compound & space group & system & method & result & measured \\
\hline
lanthanum disulphide & C2/m & - & PET-OMat-S (machine-learned potential) & mean atomic volume 26.0 Å³ per atom & LaS2 (Pnma): volume 22.93 Å³/atom (diffraction) \\
Si$_{2}$CSn & Fmm2 & -1.5% biaxial strain in the (010) plane & BEEF-vdW & minimum optical phonon frequency ω$_{min}$ at the Γ point (imaginary modes negative) 142.3 cm⁻¹ & - \\